[rVV10] ordered In₀.₂₅Ga₀.₇₅Te₀.₇₅Se₀.₂₅ [P3m1], -0.75% equibiaxial strain in (0001): calculated minimum direct energy gap = 0.193 eV
[r2SCAN+SOC] Br₆CdCsSc [P312], in the unit cell of CsScCdCl₆: calculated band gap = 3.37 eV
[DFT (r2SCAN)] ILi₆NO₅ [F-43m] (remark: without LO-TO splitting): ω_max(Γ) = 932 cm⁻¹
[DFT (PBEsol)] CuScTe₂ [I-42d]: calculated band gap = 0.95 eV
[rVV10] ordered Hf₀.₅Ti₀.₅Te₂ [P2/m], at 1.5 GPa: cell volume per atom = 28.4 Å^3/atom
[OFR2] Mg₂Ni [C2/m]: mean density of states in a window of roughly ±0.4 eV centred on EF = 0.486 states/eV per atom
[DFT (PBEsol)] Ni₄W [I4/mmm]: calculated band gap = 0.00 eV
[PBEsol+D3(BJ)] ZnIn3AsTe4 [P1]: hole effective mass mh* harmonically averaged over directions = 0.142 m₀
[PET-OMat-S (machine-learned potential)] Na₂PS₄Tl [I-42m]: bulk modulus K = 24 GPa
[DFT (r2SCAN)] Ga₃GeLa₂ [Pmm2]: mean density of states in a window of roughly ±0.2 eV centred on EF = 0.355 states/eV per atom, intraband plasma frequency ωp (isotropic average) = 3.523 eV, ρ0λ averaged over transport directions = 22.10 10⁻¹⁶ Ω m²
[DFT (LDA)] Se₄Sn₃Te₂ [P3m1]: cell volume per atom = 26.3 Å^3/atom
[PBEsol+DMFT] Ta2Fe [P-3m1], at 2.5 GPa: largest screened d-shell local moment in the paramagnetic phase = 0.413 μ_B, maximum equal-time d-shell moment = 1.780 μ_B, effective mass enhancement = 1.348
[LAK] GaNbO₄ [F-43m], uniaxial strain ∥ [110]: +1.5%: cell volume per atom = 25.9 Å^3/atom; vs experiment: unstrained GaNbO4 (C2): volume 12.59 Å³/atom (diffraction)
[DFT (r2SCAN)] cristobalite-type BPO4 [I-4] (remark: without LO-TO splitting): ω_max(Γ) = 1129 cm⁻¹
[DFT (PBEsol)] Al₄SiSr₂Zn₃ [P-4m2]: mean density of states in a window of roughly ±0.2 eV centred on EF = 0.298 states/eV per atom
[N12] Cd₃S₃Se₂Sn₂ [R3m], at 2 GPa: cell volume per atom = 21.9 Å^3/atom
[DFT (r2SCAN)] W [Pm-3n], +1.5% biaxial strain in the (001) plane: mean density of states in a window of roughly ±0.2 eV centred on EF = 0.296 states/eV per atom, strain-induced change in total energy = 15.61 meV per atom, average in-plane stress (tensile positive) = 9.952 GPa
[LDA+U] AgAl₂CuO₄ [P-6m2], -3.6% equibiaxial strain in (0001) (remark: without LO-TO splitting): ω_max(Γ) = 880 cm⁻¹
[hybrid DFT (HSE06)] Ag₃Al₂TaTi₄ [P4mm]: mean density of states in a window of roughly ±0.2 eV centred on EF = 0.770 states/eV per atom
[DFT (PBEsol)] PbSSeSn [R3m] (remark: without LO-TO splitting): ω_max(Γ) = 186 cm⁻¹
[MS0] Bi₂O₇Si₂ [C2/m], at 12 GPa: cell volume per atom = 12.2 Å^3/atom
[PET-OMAD-S (machine-learned potential)] ordered Rb₀.₅K₁.₅O [P-4m2] (remark: without LO-TO splitting): ω_max(Γ) = 279 cm⁻¹
[DFT (LDA)] Ca₂NaOP [P4/mmm]: bulk modulus K = 72 GPa
[PET-MAD-S 1.6+D3(BJ) (machine-learned potential)] ordered Mo₀.₅W₀.₅Se₁.₇₅S₀.₂₅ [Cm]: cell volume per atom = 20.4 Å^3/atom
[PET-OMAD-S (machine-learned potential)] In3AlAs2Sb2 [P3m1], +2% uniaxial strain along [0001], other dimensions held (remark: without LO-TO splitting): ω_max(Γ) = 323 cm⁻¹
[SCAN+rVV10] BiGeTe₃ [P-31m]: cell volume per atom = 33.9 Å^3/atom
[GW (G0W0 from HSE06)] wurtzite AlAs: calculated band gap = 2.70 eV; vs experiment: AlAs (F-43m): band gap 2.16 eV
[PBEsol+D3(BJ)] HP3-S₂Si, +0.8% equibiaxial strain in (100): calculated minimum direct energy gap = 3.195 eV
[DFT (r2SCAN)] Na₂S₄SnZn [I-42m]: formation enthalpy = -0.97 eV per atom
[r2SCAN-L] ordered Ba₀.₅Sr₀.₅Mo₀.₅W₀.₅O₄ [I-4m2]: energy of mixing ΔE_mix (reference states: BaSrMo₂O₈ and BaSrW₂O₈, both in space group I-4m2) = -1.087 meV per atom
[DFT (r2SCAN)] Ca₃O₄Zn [Cmmm]: conduction-band effective mass = 0.36 m₀
[r2SCAN+D3(BJ)] Br₃HgLi [C2/m], -1% equibiaxial strain in (001): lowest Γ-point phonon frequency excluding acoustic modes (imaginary reported as negative) = 10.39 cm⁻¹